Within r2SCAN shifted to the HSE06 gap, Ca2YSbO6 (Pc, No. 7) is found to have a refractive index at 589 nm (nearly perpendicular to the ab plane) of 1.88, a refractive index at 589 nm (along b) of 1.91 and a refractive index at 589 nm (at 7° from a) of 1.91.

C10H10N2NaO4ReS2 (P-1) was studied in r2SCAN+rVV10 shifted to the HSE06 gap, where its refractive index at 589 nm (at 27° from a) equals 1.77, its refractive index at 589 nm (at 38° from b) equals 2.03 and its refractive index at 589 nm (nearly perpendicular to the ab plane) equals 2.15.

Within r2SCAN+rVV10 shifted to the HSE06 gap, Rb2LaYS4 (P2/m, No. 10) is found to have a refractive index at 589 nm (perpendicular to the ab plane) of 2.15, a refractive index at 589 nm (along b) of 2.27 and a refractive index at 589 nm (along a) of 2.27.

Within r2SCAN shifted to the HSE06 gap, TmBi2O4Br (P4/mmm, No. 123) is found to have a refractive index at 589 nm (across c) of 2.39 and a refractive index at 589 nm (along c) of 2.31.

Within r2SCAN+U shifted to the HSE06 gap, beta-BiFeO3 (Pnma) is found to have a refractive index at 589 nm (along a) of 2.74, a refractive index at 589 nm (along b) of 2.74 and a refractive index at 589 nm (along c) of 2.78. When BiFeO3 (R3c) is measured, the refractive index is 2.91 (at 1550 nm, 298 K, polycrystalline film, graded-index model, spectroscopic ellipsometry). When BiFeO3 (rhombohedral 3m perovskite, R3c) is measured, the refractive index is 2.836 (film, 47 nm, at 800 nm, in the basal plane, spectroscopic ellipsometry).

Within r2SCAN shifted to the HSE06 gap, RbBe4P3 (P4/mmm, No. 123) is found to have a refractive index at 589 nm (across c) of 2.89 and a refractive index at 589 nm (along c) of 2.91.

RbCoScCl6 (C2, No. 5) was studied in r2SCAN+U+rVV10 shifted to the HSE06 gap, where its refractive index at 589 nm (along c) equals 1.72, its refractive index at 589 nm (nearly perpendicular to the bc plane) equals 1.75 and its refractive index at 589 nm (at 3° from b) equals 1.75.

TeS (P212121, No. 19) was studied in r2SCAN+rVV10 shifted to the HSE06 gap, where its refractive index at 589 nm (along a) equals 4.70, its refractive index at 589 nm (along b) equals 3.27 and its refractive index at 589 nm (along c) equals 3.84.

Within r2SCAN shifted to the HSE06 gap, Nb3Sb3O13 (Cm, No. 8) is found to have a refractive index at 589 nm (at 13° from c) of 2.10, a refractive index at 589 nm (at 47° from a) of 2.15 and a refractive index at 589 nm (along b) of 2.27.

Within r2SCAN+rVV10 shifted to the HSE06 gap, Rb2BaThSe4 (P2/m, No. 10) is found to have a refractive index at 589 nm (at 35° from c) of 2.22, a refractive index at 589 nm (along b) of 2.36 and a refractive index at 589 nm (at 17° from a) of 2.38.

Within r2SCAN+rVV10 shifted to the HSE06 gap, C15H21BrO2 (P21, No. 4) is found to have a refractive index at 589 nm (along b) of 1.72, a refractive index at 589 nm (nearly perpendicular to the bc plane) of 1.74 and a refractive index at 589 nm (at 6° from c) of 1.79.

RbVF4 (C2/c, No. 15) was studied in r2SCAN+U shifted to the HSE06 gap, where its refractive index at 589 nm (along b) equals 1.52, its refractive index at 589 nm (along c) equals 1.53 and its refractive index at 589 nm (perpendicular to the bc plane) equals 1.55.

monoclinic LiErO2 was studied in r2SCAN shifted to the HSE06 gap, where its refractive index at 589 nm (along b) equals 1.83, its refractive index at 589 nm (at 50° from a) equals 1.84 and its refractive index at 589 nm (at 21° from c) equals 1.86.

KRuHCl6 (P-1) was studied in r2SCAN+rVV10 shifted to the HSE06 gap, where its refractive index at 589 nm (along b) equals 0.83, its refractive index at 589 nm (at 7° from a) equals 2.22 and its refractive index at 589 nm (nearly perpendicular to the ab plane) equals 2.44.

CaAgSbTe3 (P21/m) was studied in r2SCAN+rVV10 shifted to the HSE06 gap, where its refractive index at 589 nm (along b) equals 4.67, its refractive index at 589 nm (at 26° from a) equals 4.55 and its refractive index at 589 nm (at 14° from c) equals 5.59.

TlAgMgSe2 (Cmme, No. 67) was studied in r2SCAN+rVV10 shifted to the HSE06 gap, where its refractive index at 589 nm (along a) equals 2.98, its refractive index at 589 nm (along b) equals 2.96 and its refractive index at 589 nm (along c) equals 3.02.

Within r2SCAN shifted to the HSE06 gap, PbAl2(SeO3)4 (P1, No. 1) is found to have a refractive index at 589 nm (at 20° from b) of 1.87, a refractive index at 589 nm (at 29° from c) of 1.97 and a refractive index at 589 nm (at 25° from a) of 1.99.

C13H16N4O7 (P-1, No. 2) was studied in r2SCAN+rVV10 shifted to the HSE06 gap, where its refractive index at 589 nm (at 17° from a) equals 1.48, its refractive index at 589 nm (nearly perpendicular to the ac plane) equals 1.85 and its refractive index at 589 nm (at 13° from c) equals 1.89.

Within r2SCAN+rVV10 shifted to the HSE06 gap, TlAsBr3 (C2/m, No. 12) is found to have a refractive index at 589 nm (at 6° from a) of 2.13, a refractive index at 589 nm (nearly perpendicular to the ab plane) of 2.26 and a refractive index at 589 nm (along b) of 2.49.

MgOs2O6 (P42/mnm, No. 136) was studied in r2SCAN shifted to the HSE06 gap, where its refractive index at 589 nm (across c) equals 3.58 and its refractive index at 589 nm (along c) equals 4.69.

RbTlUO4 (I4mm, No. 107) was studied in r2SCAN shifted to the HSE06 gap with spin–orbit coupling, where its refractive index at 589 nm (across c) equals 2.05 and its refractive index at 589 nm (along c) equals 2.06.

Within r2SCAN shifted to the HSE06 gap, RbKCu2F8 (I-4, No. 82) is found to have a refractive index at 589 nm (across c) of 1.74 and a refractive index at 589 nm (along c) of 1.40.

Within r2SCAN+rVV10 shifted to the HSE06 gap, Ba2In2Se5 (Pbca) is found to have a refractive index at 589 nm (along a) of 2.63, a refractive index at 589 nm (along b) of 2.69 and a refractive index at 589 nm (along c) of 2.60.

C8H12Cl3N5Os (C2/c, No. 15) was studied in r2SCAN+rVV10 shifted to the HSE06 gap, where its refractive index at 589 nm (at 34° from c) equals 1.86, its refractive index at 589 nm (along b) equals 1.88 and its refractive index at 589 nm (at 28° from a) equals 1.90.

Sr2CrF6 (P42/mnm) was studied in r2SCAN+U shifted to the HSE06 gap, where its refractive index at 589 nm (across c) equals 1.45 and its refractive index at 589 nm (along c) equals 1.46.

Within r2SCAN shifted to the HSE06 gap with spin–orbit coupling, LiAgPbBr4 (Imma, No. 74) is found to have a refractive index at 589 nm (along a) of 2.17, a refractive index at 589 nm (along b) of 2.23 and a refractive index at 589 nm (along c) of 2.20.

Within r2SCAN shifted to the HSE06 gap, Ca3Si2As4 (C2/c, No. 15) is found to have a refractive index at 589 nm (at 17° from a) of 3.54, a refractive index at 589 nm (at 15° from c) of 3.67 and a refractive index at 589 nm (along b) of 3.84.

GaCl2 (Pnna, No. 52) was studied in r2SCAN+rVV10 shifted to the HSE06 gap, where its refractive index at 589 nm (along a) equals 1.96, its refractive index at 589 nm (along b) equals 1.92 and its refractive index at 589 nm (along c) equals 1.92.

Ra3SrPo4 (Cmmm) was studied in r2SCAN shifted to the HSE06 gap with spin–orbit coupling, where its refractive index at 589 nm (along a) equals 3.06, its refractive index at 589 nm (along b) equals 3.03 and its refractive index at 589 nm (along c) equals 3.04.

C6H7BrO3 (P212121, No. 19) was studied in r2SCAN+rVV10 shifted to the HSE06 gap, where its refractive index at 589 nm (along a) equals 1.69, its refractive index at 589 nm (along b) equals 1.69 and its refractive index at 589 nm (along c) equals 1.83.

TlMoCl6 (R-3m) was studied in r2SCAN+U+rVV10 shifted to the HSE06 gap, where its refractive index at 589 nm (across c) equals 2.87 and its refractive index at 589 nm (along c) equals 2.53.

Within r2SCAN+U shifted to the HSE06 gap, La2MgMnO6 (C2/m, No. 12) is found to have a refractive index at 589 nm (at 51° from a) of 2.24, a refractive index at 589 nm (at 37° from b) of 2.24 and a refractive index at 589 nm (at 3° from c) of 2.27.